Computed values

At the GGA-PBE level, B2SbAs [P-4m2] shows an isotropic shear modulus μ (Hill approximation) of 100.1 GPa, an aggregate Young's modulus Y (VRH) of 229.8 GPa, a C11 of 252.5 GPa, a C12 of 16.04 GPa and a C13 of 55.88 GPa.
At the GFN1-xTB (tight binding) level, Al7P4As3 [R3m] shows an isotropic shear modulus μ (Hill approximation) of 33.96 GPa, an aggregate Young's modulus Y (VRH) of 87.47 GPa, a C11 of 122.5 GPa, a C12 of 46.80 GPa, a C13 of 37.73 GPa and a C33 of 129.6 GPa.
According to PET-OMat-S (machine-learned potential), Fe4Pd [I4/mmm] has an isotropic shear modulus μ (Hill approximation) of 47.35 GPa and an aggregate Young's modulus Y (VRH) of 129.9 GPa.
At the PET-OMat-S (machine-learned potential) level, Pb5SSe4 [R-3m] shows an isotropic shear modulus μ (Hill approximation) of 23.32 GPa, an aggregate Young's modulus Y (VRH) of 59.62 GPa, a C11 of 74.52 GPa, a C12 of 24.29 GPa, a C13 of 35.77 GPa and a C33 of 63.04 GPa.
At the PET-OMat-S (machine-learned potential) level, ZrNbAg2 [Amm2] shows an isotropic shear modulus μ (Hill approximation) of 35.75 GPa, an aggregate Young's modulus Y (VRH) of 97.50 GPa, a VRH Poisson's ratio of 0.364, a longitudinal sound velocity v_l (polycrystalline) of 4.352 km/s, a speed of sound (shear waves, polycrystal) of 2.014 km/s and a Debye characteristic temperature from elastic data of 253.8 K.
According to GGA-PBEsol, Ta2MoZn [Fm-3m] has an isotropic shear modulus μ (Hill approximation) of 47.08 GPa, an aggregate Young's modulus Y (VRH) of 131.3 GPa, a C11 of 230.4 GPa, a C12 of 195.7 GPa, a C44 of 89.27 GPa and a VRH Poisson's ratio of 0.394.
According to Stillinger-Weber (force field), wurtzite CdSe [P63mc] has an isotropic shear modulus μ (Hill approximation) of 31.29 GPa, an aggregate Young's modulus Y (VRH) of 78.56 GPa, a C11 of 97.10 GPa, a C12 of 33.84 GPa, a C13 of 29.65 GPa and a C33 of 101.3 GPa. Measurements on it find a shear modulus of 15.3 GPa, a Young's modulus of 50 GPa, a C11 of 74.1 GPa, a C12 of 45.2 GPa (hexagonal, point group 6mm, single crystal), a C13 of 39.26 GPa (single crystal, 298 K) and a C33 of 83.55 GPa (hexagonal, single crystal, 298 K).
According to PET-MAD-S 1.6 (machine-learned potential), HfScW2Mo2 [Imm2] has an isotropic shear modulus μ (Hill approximation) of 81.54 GPa and an aggregate Young's modulus Y (VRH) of 209.9 GPa.
According to PET-MAD-S 1.6+D3(BJ) (machine-learned potential), Hf2ZrS3Se3 [P3m1] has an isotropic shear modulus μ (Hill approximation) of 23.33 GPa, an aggregate Young's modulus Y (VRH) of 56.73 GPa, a C11 of 126.0 GPa, a C12 of 22.43 GPa, a C13 of 8.98 GPa and a C33 of 31.95 GPa.
At the optB88-vdW level, ordered InSb0.75P0.25 [P-43m] shows an isotropic shear modulus μ (Hill approximation) of 19.93 GPa, an aggregate Young's modulus Y (VRH) of 51.56 GPa, a C11 of 60.28 GPa, a C12 of 32.32 GPa, a C44 of 25.27 GPa and a VRH Poisson's ratio of 0.294.
According to PET-OMat-S (machine-learned potential), HfSi4C5 [R3m] has an isotropic shear modulus μ (Hill approximation) of 94.90 GPa, an aggregate Young's modulus Y (VRH) of 243.8 GPa, a VRH Poisson's ratio of 0.284, a longitudinal sound velocity v_l (polycrystalline) of 7.799 km/s, a speed of sound (shear waves, polycrystal) of 4.282 km/s and a Debye characteristic temperature from elastic data of 634.1 K.
According to MACE-MPA-0 (machine-learned potential), RhCo [Imma] has an isotropic shear modulus μ (Hill approximation) of 119.0 GPa, an aggregate Young's modulus Y (VRH) of 302.8 GPa, a Γ-point frequency of the computational cell's topmost phonon branch of 244.4 1/cm, a relative energy vs. R-3m ordering of -4.582 meV per atom, a VRH Poisson's ratio of 0.273 and a longitudinal sound velocity v_l (polycrystalline) of 6.052 km/s.
At the PET-OMAD-S (machine-learned potential) level, HfWN2 [P-6m2] shows an isotropic shear modulus μ (Hill approximation) of 134.2 GPa, an aggregate Young's modulus Y (VRH) of 349.1 GPa, a C11 of 463.1 GPa, a C12 of 203.3 GPa, a C13 of 216.2 GPa and a C33 of 425.4 GPa.
At the PET-OMAD-S (machine-learned potential) level, Cu3Au-type NbIr3 (at p = 7.5 GPa) shows an isotropic shear modulus μ (Hill approximation) of 208.2 GPa, an aggregate Young's modulus Y (VRH) of 517.7 GPa, a C11 of 539.8 GPa, a C12 of 234.6 GPa, a C44 of 256.3 GPa and a VRH Poisson's ratio of 0.243.
According to MACE-MPA-0 (machine-learned potential), InFe2GaO6 [P-3m1] has an isotropic shear modulus μ (Hill approximation) of 49.73 GPa, an aggregate Young's modulus Y (VRH) of 133.8 GPa, a C11 of 214.2 GPa, a C12 of 154.7 GPa, a C13 of 85.04 GPa and a C33 of 224.4 GPa.
According to GGA-PBEsol, AlGa2N3 [Imm2] has an isotropic shear modulus μ (Hill approximation) of 109.5 GPa, an aggregate Young's modulus Y (VRH) of 276.2 GPa, a VRH Poisson's ratio of 0.261, an estimated Vickers hardness (empirical correlation) of 16.54 GPa and a longitudinal sound velocity v_l (polycrystalline) of 8.062 km/s.
According to PET-OMAD-S (machine-learned potential), NbWMo2Si8 [I-4m2] has an isotropic shear modulus μ (Hill approximation) of 149.2 GPa, an aggregate Young's modulus Y (VRH) of 356.2 GPa, a C11 of 402.3 GPa, a C12 of 59.31 GPa, a C13 of 96.53 GPa and a C33 of 442.7 GPa.
According to SevenNet-l3i5 (machine-learned potential), AuIn3PAs3 [Amm2] has an isotropic shear modulus μ (Hill approximation) of 19.68 GPa, an aggregate Young's modulus Y (VRH) of 52.16 GPa, a VRH Poisson's ratio of 0.325, a longitudinal sound velocity v_l (polycrystalline) of 3.562 km/s, a speed of sound (shear waves, polycrystal) of 1.813 km/s and a Debye characteristic temperature from elastic data of 200.1 K.
According to SevenNet-0 (machine-learned potential), In2GaAlSe6 [P-6m2] has an isotropic shear modulus μ (Hill approximation) of 6.03 GPa, an aggregate Young's modulus Y (VRH) of 17.44 GPa, a C11 of 63.13 GPa, a C12 of 62.53 GPa, a C13 of 39.85 GPa and a C33 of 77.37 GPa.
According to Tersoff (force field), SiGe [P3m1] has an isotropic shear modulus μ (Hill approximation) of 55.83 GPa, an aggregate Young's modulus Y (VRH) of 137.8 GPa, a C11 of 169.0 GPa, a C12 of 50.07 GPa, a C13 of 40.45 GPa and a C33 of 176.1 GPa.
According to PET-MAD-S 1.6 (machine-learned potential), Ag5CuBi2 [Pmm2] has an isotropic shear modulus μ (Hill approximation) of 16.05 GPa and an aggregate Young's modulus Y (VRH) of 44.97 GPa.
According to PBE+D3(BJ), Sc2Se2Te [R3m] has an isotropic shear modulus μ (Hill approximation) of 24.79 GPa, an aggregate Young's modulus Y (VRH) of 61.04 GPa, a C11 of 95.20 GPa, a C12 of 22.23 GPa and a C13 of 15.41 GPa.
According to PET-OMat-S (machine-learned potential), TaWS8 [P422] has an isotropic shear modulus μ (Hill approximation) of 38.04 GPa, an aggregate Young's modulus Y (VRH) of 95.17 GPa, a C11 of 130.3 GPa, a C12 of 38.61 GPa, a C13 of 17.49 GPa and a C33 of 166.3 GPa.
According to MACE-MPA-0 (machine-learned potential), AgCuSn [P3m1] has an isotropic shear modulus μ (Hill approximation) of 11.54 GPa, an aggregate Young's modulus Y (VRH) of 32.68 GPa, a C11 of 73.57 GPa, a C12 of 58.57 GPa, a C13 of 54.03 GPa and a C33 of 103.8 GPa.
At the MACE-MPA-0 (machine-learned potential) level, Zr2TiNiSi4 [Pm] shows an isotropic shear modulus μ (Hill approximation) of 38.13 GPa, an aggregate Young's modulus Y (VRH) of 104.1 GPa, a VRH Poisson's ratio of 0.365, a longitudinal sound velocity v_l (polycrystalline) of 5.762 km/s, a speed of sound (shear waves, polycrystal) of 2.656 km/s and a Debye characteristic temperature from elastic data of 358.0 K.
According to PET-OMAD-S (machine-learned potential), ordered Sn0.25Ge0.75S [Cmmm] has an isotropic shear modulus μ (Hill approximation) of 32.19 GPa and an aggregate Young's modulus Y (VRH) of 83.10 GPa.
According to PET-OMat-S (machine-learned potential), TaIrO4 [Pmmm] has an isotropic shear modulus μ (Hill approximation) of 80.42 GPa, an aggregate Young's modulus Y (VRH) of 217.3 GPa, a VRH Poisson's ratio of 0.351, a longitudinal sound velocity v_l (polycrystalline) of 5.784 km/s, a speed of sound (shear waves, polycrystal) of 2.770 km/s and a Debye characteristic temperature from elastic data of 410.3 K.
At the MACE-MPA-0+D3(BJ) (machine-learned potential) level, Al4TeSe2S [P3m1] (on the lattice of Ga4TeSe2S) shows an isotropic shear modulus μ (Hill approximation) of 13.60 GPa, an aggregate Young's modulus Y (VRH) of 34.79 GPa, a C11 of 60.10 GPa, a C12 of 20.61 GPa, a C13 of 15.96 GPa and a C33 of 28.59 GPa.
According to MACE-MPA-0 (machine-learned potential), Mg2GeSiO6 [R3] has an isotropic shear modulus μ (Hill approximation) of 105.6 GPa, an aggregate Young's modulus Y (VRH) of 263.9 GPa, a C11 of 372.1 GPa, a C12 of 131.6 GPa, a C13 of 70.47 GPa and a C33 of 309.6 GPa.
According to SevenNet-0 (machine-learned potential), γ′-Fe3PdN has an isotropic shear modulus μ (Hill approximation) of 72.01 GPa, an aggregate Young's modulus Y (VRH) of 195.6 GPa, a C11 of 353.0 GPa, a C12 of 167.3 GPa and a C44 of 60.71 GPa.
According to GFN1-xTB (tight binding), Ge2Si [P3m1] has an isotropic shear modulus μ (Hill approximation) of 36.53 GPa, an aggregate Young's modulus Y (VRH) of 94.09 GPa, a C11 of 127.5 GPa, a C12 of 51.78 GPa and a C13 of 42.98 GPa.
According to MACE-MPA-0 (machine-learned potential), zinc-blende CdTe [F-43m] (on the lattice of HgTe) has an isotropic shear modulus μ (Hill approximation) of 12.00 GPa, an aggregate Young's modulus Y (VRH) of 32.01 GPa, a C11 of 41.12 GPa, a C12 of 27.62 GPa, a C44 of 17.63 GPa and a VRH Poisson's ratio of 0.334. Measurements on unstrained CdTe (F-43m) find a shear modulus of 14 GPa (polycrystal, 298 K) and a Young's modulus of 38.4 GPa. Measurements on unstrained CdTe (cubic, F-43m) find a C11 of 53.3 GPa (single crystal, 300 K, ultrasonic or resonance frequency) and a C12 of 36.5 GPa (single crystal, 300 K, ultrasonic or resonance frequency). Measurements on unstrained CdTe (zincblende, F-43m) find a C44 of 19.6 GPa (77 K) and a Poisson's ratio of 0.41.